{"formula": "rhombohedral B4N2PAs", "sg": "R3m", "case": "-0.5% uniaxial strain parallel to [0001]", "xc": "r²SCAN", "volume [Å³ per atom]": 9.2}
{"formula": "monoclinic Zn2Rb3KSe4", "sg": "Cm", "xc": "HSE06", "volume [Å³ per atom]": 32.1}
{"formula": "rhombohedral PtSnHfSe6", "sg": "R3", "case": "(0001) plane strained biaxially by -2.4%", "xc": "r2SCAN+D3(BJ)", "volume [Å³ per atom]": 24.2}
{"formula": "cubic InTi3", "sg": "Pm-3n", "xc": "LDA", "volume [Å³ per atom]": 16.7}
{"formula": "thortveitite-type scandium pyrogermanate", "sg": "C2/m", "xc": "LDA", "volume [Å³ per atom]": 12.0}
{"formula": "monoclinic NbNi2PO7", "sg": "Cm", "xc": "r²SCAN", "remark": "not the ground state", "volume [Å³ per atom]": 11.8}
{"formula": "cubic Na2RbAs", "sg": "Fm-3m", "xc": "r²SCAN", "volume [Å³ per atom]": 26.2}
{"formula": "orthorhombic Sn2Si2CGe3", "sg": "Amm2", "case": "P = 2 GPa", "xc": "HSE12", "volume [Å³ per atom]": 20.8}
{"formula": "tetragonal RbCsF2", "sg": "P4/mmm", "xc": "SCAN+rVV10", "volume [Å³ per atom]": 21.1}
{"formula": "trigonal Ga2Mn3VC2", "sg": "P3m1", "xc": "PBEsol", "volume [Å³ per atom]": 10.9}
{"formula": "monoclinic ThSe2Cl2", "sg": "C2/m", "case": "(001) plane strained biaxially by -3%", "xc": "rVV10", "volume [Å³ per atom]": 28.6}
{"formula": "orthorhombic GaZn2Rh6Hf3", "sg": "Immm", "xc": "r²SCAN", "volume [Å³ per atom]": 15.2}
{"formula": "ZrNi2Si2", "sg": "I4/mmm", "case": "+0.75% uniaxial strain along [001]", "xc": "PBEsol", "volume [Å³ per atom]": 13.4, "lab value": "unstrained ZrNi2Si2 (I4/mmm): volume = 13.61 Å³/atom (diffraction)"}
{"formula": "tetragonal TaLiNa2S4", "sg": "P-42m", "xc": "PBEsol", "volume [Å³ per atom]": 35.6}
{"formula": "monoclinic SnNaH", "sg": "P2_1/m", "xc": "HSE06", "volume [Å³ per atom]": 21.8}
{"formula": "MoMnFeAl", "sg": "P4mm", "case": "+3.6% biaxial strain in the (100) plane", "xc": "PBEsol", "volume [Å³ per atom]": 12.8}
{"formula": "trigonal BiCs2F6", "sg": "P-3m1", "xc": "mBEEF", "volume [Å³ per atom]": 21.3}
{"formula": "TiRu2RhAl2", "sg": "Cmmm", "case": "+2.4% uniaxial strain along [010]", "xc": "r²SCAN", "volume [Å³ per atom]": 13.8}
{"formula": "monoclinic TiZrSi2", "sg": "P2_1/m", "xc": "PET-OMat-S (machine-learned potential)", "volume [Å³ per atom]": 16.4}
{"formula": "BaMgGeSe4", "sg": "P4/nbm", "xc": "PET-OMAD-S+D3(BJ) (machine-learned potential)", "volume [Å³ per atom]": 28.2}
{"formula": "rhombohedral C5N4", "sg": "R3c", "case": "P = 1 GPa", "xc": "PBEsol+D3(BJ)", "volume [Å³ per atom]": 12.4}
{"formula": "AgInSnTe3Se", "sg": "P1", "xc": "r²SCAN", "volume [Å³ per atom]": 33.6}
{"formula": "tetragonal gadolinium vanadate (GdVO4)", "sg": "P4/nbm", "case": "-2% uniaxial strain parallel to [110]", "xc": "MACE-MPA-0+D3(BJ) (machine-learned potential)", "volume [Å³ per atom]": 12.1, "lab value": "unstrained GdVO4 (I41/amd): volume = 13.63 Å³/atom (diffraction)"}
{"formula": "orthorhombic TiHf2CN2", "sg": "Imm2", "xc": "SevenNet-l3i5 (machine-learned potential)", "volume [Å³ per atom]": 11.4}
{"formula": "trigonal Zn2MgO3", "sg": "P3m1", "case": "(0001) plane strained biaxially by +2%", "xc": "optB88-vdW", "volume [Å³ per atom]": 12.5}
{"formula": "MgPt3", "sg": "Fmmm", "xc": "HSE06", "volume [Å³ per atom]": 15.3, "lab value": "MgPt3 (P4/mmm): volume = 14.00 Å³/atom (diffraction)"}
{"formula": "InGa5B2Sb8", "sg": "R3m", "xc": "r²SCAN", "volume [Å³ per atom]": 26.9}
{"formula": "BaAgAuF6", "sg": "C2", "xc": "SevenNet-l3i5 (machine-learned potential)", "volume [Å³ per atom]": 18.7}
{"formula": "cubic InAg2Ca", "sg": "Fm-3m", "case": "P = 4.5 GPa", "xc": "r²SCAN", "volume [Å³ per atom]": 20.2}
{"formula": "rhombohedral Sn5ZrN8", "sg": "R-3m", "xc": "AM05", "volume [Å³ per atom]": 13.3}
{"formula": "orthorhombic AlZn2Sr2", "sg": "Immm", "xc": "r²SCAN", "volume [Å³ per atom]": 26.5}
{"formula": "Sr2HfO4", "sg": "Pbam", "case": "-1.5% biaxial strain in the (001) plane", "xc": "PET-OMat-S (machine-learned potential)", "volume [Å³ per atom]": 14.8}